Calculated properties

Be8HfZr3 [No. 69]; r2SCAN; lattice constant a: 6.459 angstrom; unit cell dimension b: 7.612 angstrom; c-axis length: 13.18 angstrom; ρ_calc: 5.375 g cm⁻³; nearest-neighbor distance averaged over all atoms: 2.364 angstrom
BaSrLaTaO6 [No. 8], -1.5% uniaxial strain parallel to [001]; HSE06; lattice constant a: 10.32 angstrom; unit cell dimension b: 6.078 angstrom; c-axis length: 5.985 angstrom; ρ_calc: 6.848 g cm⁻³; nearest-neighbor distance averaged over all atoms: 2.146 angstrom; d_min(La–first shell): 2.355 angstrom
RbAuF6 [No. 148]; HSE06; lattice constant a: 7.799 angstrom; c-axis length: 7.750 angstrom; ρ_calc: 4.837 g cm⁻³; d_min(Rb–first shell): 3.039 angstrom; first-shell Rb bond distance (max.): 3.140 angstrom [lab value: a = 7.638 Å (powder X-ray diffraction)]
Ni3O4 [No. 65], under biaxial strain of -1.5% in the (001) plane; r2SCAN; lattice constant a: 5.743 angstrom; unit cell dimension b: 7.771 angstrom; c-axis length: 2.895 angstrom; ρ_calc: 6.172 g cm⁻³; nearest-neighbor distance averaged over all atoms: 1.901 angstrom; d_min(O–first shell): 1.863 angstrom